CdZnGa$_4$O$_8$ (cadmium zinc gallium oxide) (space group F-43m) by PBEsol -> lattice parameter a 8.503 Å, calculated density 6.317 g/cc, avg. NN distance r$_{NN}$ 2.005 Å
intermetallic Dy$_2$V$_3$Ir (space group P6$_3$/mmc) by PBE -> lattice parameter a 5.359 Å, c 8.767 Å
Ba$_2$SrTi$_3$O$_9$ (barium strontium titanium oxide) (space group Amm2), (001) plane strained biaxially by -1% by PBEsol -> lattice parameter a 3.896 Å, unit-cell edge length b 5.551 Å, c 16.95 Å, calculated density 5.890 g/cc, avg. NN distance r$_{NN}$ 2.065 Å, smallest first-neighbour distance of oxygen 1.873 Å
intermetallic MgEuNi (space group P2$_1$3) by PBE+U -> lattice parameter a 6.707 Å
AuInSbCl (space group R3m), at a pressure of 1.5 GPa by PBE -> lattice parameter a 4.233 Å, c 20.90 Å, calculated density 7.204 g/cc, avg. NN distance r$_{NN}$ 2.805 Å, In-site bond length averaged over the 6 nearest neighbours 3.033 Å
W$_2$Mo$_2$SeTe$_7$ (space group P3m1) by rev-vdW-DF2 -> lattice parameter a 3.504 Å, c 27.93 Å, calculated density 8.564 g/cc, avg. NN distance r$_{NN}$ 2.704 Å
RuNiGe2 (space group Pmn21), -1% biaxial strain in the (010) plane by r²SCAN -> lattice parameter a 3.134 Å, unit-cell edge length b 5.642 Å, c 6.308 Å, calculated density 9.082 g/cc, avg. NN distance r$_{NN}$ 2.397 Å, smallest first-neighbour distance of nickel 2.407 Å
ZnCu2 (space group I4/mmm) by PBE -> lattice parameter a 2.938 Å, c 8.834 Å, calculated density 8.383 g/cc, avg. NN distance r$_{NN}$ 2.538 Å, smallest first-neighbour distance of zinc 2.554 Å, first-shell Zn bond distance (max.) 2.554 Å
intermetallic V$_3$PtZn$_8$ (space group P4/mmm) by PBE (remark: not the ground state; doubtful) -> lattice parameter a 3.815 Å, c 11.73 Å, calculated density 8.466 g/cc, avg. NN distance r$_{NN}$ 2.698 Å
HfGeSi$_4$N$_8$ (space group Pm), (001) plane strained biaxially by +2.4% by PBEsol -> lattice parameter a 7.990 Å, unit-cell edge length b 3.088 Å, c 7.796 Å, calculated density 4.680 g/cc, avg. NN distance r$_{NN}$ 1.771 Å, smallest first-neighbour distance of hafnium 1.952 Å
Hf$_2$Ta$_3$C$_5$ (hafnium tantalum carbide) (space group C2/m), -2% strain applied along the [010] axis by PBE -> lattice parameter a 10.17 Å, unit-cell edge length b 4.459 Å, c 7.191 Å, calculated density 13.80 g/cc, avg. NN distance r$_{NN}$ 2.230 Å, smallest first-neighbour distance of hafnium 2.230 Å
AuBO$_2$ (space group P3m1) by r²SCAN -> lattice parameter a 2.728 Å, c 6.127 Å, calculated density 10.09 g/cc, avg. NN distance r$_{NN}$ 1.656 Å
FeBr$_3$ (iron bromide) (space group R-3), (0001) plane strained biaxially by -2.4% by rVV10 -> lattice parameter a 6.324 Å, c 18.09 Å, calculated density 4.699 g/cc, avg. NN distance r$_{NN}$ 2.484 Å, smallest first-neighbour distance of iron 2.484 Å, first-shell Fe bond distance (max.) 2.633 Å; vs lab value: unstrained FeBr3 (hexagonal, R-3): density = 4.5 g/cm³; unstrained FeBr3 (α-TiCl3 type, R-3): a = 6.42, c = 18.4 Å (X-ray diffraction)
BiS$_2$ (bismuth sulfide) (space group C2/m), (001) plane strained biaxially by +2% by PBE+D3(BJ) -> lattice parameter a 16.11 Å, unit-cell edge length b 4.077 Å, c 11.19 Å, calculated density 6.345 g/cc, avg. NN distance r$_{NN}$ 2.462 Å, smallest first-neighbour distance of sulfur 2.059 Å
Sr$_2$TlAsI$_2$ (space group P-6m2), (0001) plane strained biaxially by +2.25% by PBE -> lattice parameter a 4.669 Å, c 12.81 Å, calculated density 4.863 g/cc, avg. NN distance r$_{NN}$ 3.376 Å, smallest first-neighbour distance of strontium 3.193 Å, first-shell Sr bond distance (max.) 3.590 Å
W$_3$GeSi$_5$ (space group Fmm2) by r²SCAN -> lattice parameter a 4.573 Å, unit-cell edge length b 13.72 Å, c 7.862 Å, calculated density 10.30 g/cc, avg. NN distance r$_{NN}$ 2.590 Å, smallest first-neighbour distance of silicon 2.580 Å
Au$_2$CoSiO$_4$ (space group Pc) by PBE+U -> lattice parameter a 5.826 Å, unit-cell edge length b 6.258 Å, c 8.636 Å, angle β between the conventional lattice vectors a and c 131.5 degrees
hexagonal CuSe, at a pressure of 2.5 GPa by PBEsol -> lattice parameter a 3.926 Å, c 16.97 Å, calculated density 6.269 g/cc, avg. NN distance r$_{NN}$ 2.325 Å, smallest first-neighbour distance of copper 2.267 Å, first-shell Cu bond distance (max.) 2.412 Å; vs lab value: CuSe (covellite type (B18), P63/mmc) at ambient pressure: a = 3.94, c = 17.25 Å; CuSe (klockmannite, P63/mmc) at ambient pressure: density = 6.122 g/cm³ (298 K, X-ray density)
TaNbN (tantalum niobium nitride) (space group P4/nmm) by r²SCAN -> lattice parameter a 3.137 Å, c 7.998 Å, calculated density 12.15 g/cc, avg. NN distance r$_{NN}$ 2.240 Å
lithium niobite (LiNbO$_2$), (11-20) plane strained biaxially by +2% by PBEsol -> lattice parameter a 2.930 Å, c 10.60 Å, calculated density 5.635 g/cc, avg. NN distance r$_{NN}$ 2.125 Å, smallest first-neighbour distance of oxygen 2.124 Å, first-shell O bond distance (max.) 2.182 Å; vs lab value: unstrained LiNbO2 (P63/mmc): a = 2.921, c = 10.459 Å (diffraction)
LiMn$_2$N$_2$F$_2$ (space group Cm) by PBE (remark: not the ground state) -> lattice parameter a 9.790 Å, unit-cell edge length b 6.184 Å, c 6.612 Å, calculated density 3.728 g/cc, avg. NN distance r$_{NN}$ 1.882 Å, angle β between the conventional lattice vectors a and c 125.5 degrees
Si$_5$C$_3$ (space group P-43m) by PBE -> lattice parameter a 4.667 Å, calculated density 2.883 g/cc, avg. NN distance r$_{NN}$ 1.999 Å
Ni$_2$PbAs (nickel lead arsenide) (space group Pnma) by PBE -> lattice parameter a 6.619 Å, unit-cell edge length b 6.393 Å, c 6.277 Å
ZrO$_2$ (zirconium oxide) (space group Pca2$_1$), +0.75% strain applied along the [001] axis by PBE -> lattice parameter a 5.317 Å, unit-cell edge length b 5.088 Å, c 5.167 Å, calculated density 5.855 g/cc, avg. NN distance r$_{NN}$ 2.076 Å, smallest first-neighbour distance of zirconium 2.045 Å; vs lab value: ZrO2 (Pca21): a = 5.26, b = 5.068, c = 5.077 Å (diffraction, on the paper's own axes); unstrained ZrO2 (phase not stated): density = 5.76 g/cm³
GeSi$_4$C (space group Imm2) by LDA -> lattice parameter a 3.564 Å, unit-cell edge length b 3.630 Å, c 15.47 Å, calculated density 3.268 g/cc, avg. NN distance r$_{NN}$ 2.166 Å, smallest first-neighbour distance of germanium 2.113 Å
W$_2$SeTe$_3$ (space group P3m1), (0001) plane strained biaxially by -1.6% by PBE+D3(BJ) -> lattice parameter a 3.387 Å, c 13.59 Å, calculated density 10.20 g/cc, avg. NN distance r$_{NN}$ 2.656 Å, smallest first-neighbour distance of tungsten 2.548 Å, first-shell W bond distance (max.) 2.717 Å
intermetallic Er$_2$Fe$_3$Al$_9$ (space group Cmcm) by PBE -> lattice parameter a 12.67 Å, unit-cell edge length b 7.506 Å, c 9.362 Å
VSe (vanadium selenide) (space group Fm-3m), initial structure: rock salt by PBEsol (remark: not the ground state) -> lattice parameter a 5.208 Å, calculated density 6.110 g/cc, avg. NN distance r$_{NN}$ 2.604 Å, shortest V–X distance (X any atom) 2.604 Å
La$_2$RuAlO$_6$ (lanthanum ruthenium aluminum oxide) (space group I4/m), (001) plane strained biaxially by +1.5% by PBEsol -> lattice parameter a 5.494 Å, c 7.722 Å, calculated density 7.151 g/cc, avg. NN distance r$_{NN}$ 2.019 Å, smallest first-neighbour distance of ruthenium 1.998 Å, first-shell Ru bond distance (max.) 2.051 Å
Ga$_2$TeSe (space group P-6m2), (0001) plane strained biaxially by -1% by PBE+D3(BJ) -> lattice parameter a 3.895 Å, c 16.38 Å, calculated density 5.340 g/cc, avg. NN distance r$_{NN}$ 2.510 Å, smallest first-neighbour distance of selenium 2.517 Å, first-shell Se bond distance (max.) 2.517 Å
rutile ZnF2 (space group P42/mnm), at 2.5 GPa by PBEsol -> lattice parameter a 4.676 Å, c 3.119 Å, calculated density 5.035 g/cc, avg. NN distance r$_{NN}$ 2.006 Å, shortest Zn–X distance (X any atom) 2.006 Å; vs lab value: ZnF2 (rutile, P42/mnm) at ambient pressure: a = 4.7, c = 3.13 Å; ZnF2 (tetragonal, P42/mnm) at ambient pressure: density = 4.84 g/cm³
LaPd2Ge2 (space group I4/mmm), at 8 GPa by LDA -> lattice parameter a 4.217 Å, c 9.863 Å, calculated density 9.411 g/cc, avg. NN distance r$_{NN}$ 2.587 Å; vs lab value: LaPd2Ge2 (CeAl2Ga2 type, I4/mmm) at ambient pressure: a = 4.338, c = 10.063 Å